Computed values

HSE06 predicts that rhombohedral SiGe4 (R-3m, #166) ((11-20) in-plane biaxial strain of -2%) has a calculated E_g (direct) of 0.906 eV. As measured, Si0.2Ge0.8 (hexagonal (lonsdaleite, 2H) random alloy, P63/mmc) has a band gap of 0.57 eV (nanostructure, 4 K, photoluminescence).

HSE12 predicts that trigonal SnHgS2 (P3m1, #156) has a calculated E_g (direct) of 1.407 eV.

DD-r2SCANH gives rhombohedral yttrium oxybromide (R-3m, #166) (using the YOCl cell parameters) a calculated E_g (direct) of 6.400 eV.

HSEsol predicts that monoclinic In4SSeTe4 (Cm, #8) (using the Sb4SSeTe4 cell parameters) (remark: doubtful: the gap is so narrow that the bands may be crossed or inverted) has a calculated E_g (direct) of 0.201 eV.

HSE06 predicts that rhombohedral Sc2SeTe2 (R-3m, #166) has a calculated E_g (direct) of 1.790 eV.

rVV10 gives monoclinic C8H6Te2 (P2_1/c, #14) a calculated E_g (direct) of 1.752 eV.

evGW0@r2SCAN predicts that monoclinic Sn3Si3N8 (C2, #5) (+1% [001] uniaxial strain) has a calculated E_g (direct) of 3.132 eV.

rev-vdW-DF2 gives NbF5 (P4/n) (at 1.5 GPa) a calculated E_g (direct) of 4.849 eV.

HSE06@PBE predicts that Hf2GeSiO8 (P-4m2) has a calculated E_g (direct) of 4.938 eV.

DSH gives HfTi3O8 (R-3m) a calculated E_g (direct) of 3.731 eV.

PBEsol gives monoclinic Rb2HgSe2 (C2/m, #12) (using the Cs2HgSe2 cell parameters) a calculated E_g (direct) of 1.453 eV.

HISS gives trigonal Zr2Sn2S7Se (P3m1, #156) a calculated E_g (direct) of 2.251 eV.